trigonal MgCdSSe in P3m1, No. 156, +3.6% uniaxial strain along [11-20]; PBEsol; cell volume per atom 25.6 A^3/atom
wurtzite silicon carbide; LDA; cell volume per atom 10.1 A^3/atom; vs experimental value: volume 10.34 Å³/atom (diffraction)